ZrMnIrSn (space group F-43m), on the lattice of TiMnIrSn by DFT (LDA) → computed energy band gap 0.17 eV
orthorhombic MgGeS3 (space group Pnma, orthorhombic) by r2SCANh → computed energy band gap 1.09 eV
orthorhombic Ba5Bi4 (space group Cmce, orthorhombic), under 2 GPa by hybrid DFT (HSE06) → computed energy band gap 0.43 eV
rhombohedral H6NiO3F3 (space group R3m, rhombohedral) by HSE03 → computed energy band gap 0.00 eV
rhombohedral CaBiO3 (space group R-3, rhombohedral) by PBEsol+D3(BJ) → computed energy band gap 0.89 eV
orthorhombic AlBN2 (space group Pmm2, orthorhombic), under 6 GPa by hybrid DFT (HSE06) → computed energy band gap 3.79 eV
PbMoF6 (space group P312), +3% uniaxial strain along [0001], other dimensions held by DFT-PBEsol → computed energy band gap 0.00 eV
YAuSn2S4 (space group P2/m) by LAK → computed energy band gap 0.00 eV
orthorhombic ordered PbS0.5Te0.5 (space group Amm2, orthorhombic) by rev-vdW-DF2 (remark: doubtful: the gap is so narrow that the bands may be crossed or inverted) → computed energy band gap 0.04 eV
Zr3PtNiZnAl3 (space group P-6) by DFT (r2SCAN) → computed energy band gap 0.00 eV
tetragonal Co2B (space group I4/mcm, tetragonal), under 7.5 GPa by hybrid DFT (HSE06) → computed energy band gap 0.00 eV [measured: Co2B (I4/mcm) at ambient pressure: band gap 0 eV (a metal, no gap)]
orthorhombic BeCd3TeS3 (space group Amm2, orthorhombic) by BEEF-vdW → computed energy band gap 1.04 eV
tetragonal Ba4SbTe2Cl (space group I4/mmm, tetragonal) by SG4 → computed energy band gap 0.45 eV
Mn2Cr3AlS8 (space group R-3m) by HISS → computed energy band gap 2.38 eV
AgF, isolated sheet, both in-plane lattice constants changed by +2% by hybrid DFT (HSE06) → computed energy band gap 1.86 eV
cubic LiNbRuGe (space group F-43m, cubic) by DFT (r2SCAN) → computed energy band gap 0.60 eV
trigonal Ti2ZrSe5Te (space group P3m1, trigonal) by DFT (r2SCAN) → computed energy band gap 0.00 eV
tetragonal Pt2Ag3 (space group I4/mmm, tetragonal), keeping the Pt2Pd3 lattice by hybrid DFT (HSE06) → computed energy band gap 0.00 eV
ZnV2O4 (space group I41/amd), +3% biaxial strain in the (001) plane, other dimensions held by SOGGA → computed energy band gap 0.00 eV
rhombohedral BaBiO3 by hybrid DFT (HSE06) → computed energy band gap 0.98 eV
trigonal NiAgSn6 (space group P3, trigonal) by hybrid DFT (HSE06) → computed energy band gap 0.00 eV
Cs2Cu2ZrTe4 (space group C222), -1.5% biaxial strain in the (001) plane by hybrid DFT (HSE06) → computed energy band gap 1.95 eV
YRu3AlSn (space group P63/mmc) by DFT (LDA) → computed energy band gap 0.00 eV
trigonal ordered HfPtS1.5Se2.5 (space group P3m1, trigonal), uniaxial [1-100] strain of +2% by r2SCANh → computed energy band gap 1.02 eV
Ga2TeS (space group R3m), -1% uniaxial strain along [1-100] by sX-LDA → computed energy band gap 1.04 eV
Zr2NbMoS8 (space group Imm2) by DFT (LDA) → computed energy band gap 0.00 eV
C3H6N8 (space group P-1) by rVV10 → computed energy band gap 3.80 eV
monoclinic C16H24Br4CuN2 (space group C2, monoclinic) by rVV10 → computed energy band gap 0.52 eV
Mn3P (space group P6322) by PBEsol+DMFT (remark: not the ground state) → computed energy band gap 0.00 eV [measured: Mn3P (I-4): band gap 0 eV (a metal, no gap)]
tetragonal Ca2AgCuS2F2 (space group P-4m2, tetragonal) by rSCAN → computed energy band gap 1.65 eV
orthorhombic Ag7In (space group Fmmm, orthorhombic) by rev-vdW-DF2 → computed energy band gap 0.00 eV
monoclinic ordered PbS0.75Te0.25 (space group C2/m, monoclinic), uniaxial [100] strain of +1.5% by hybrid DFT (HSE06) → computed energy band gap 0.89 eV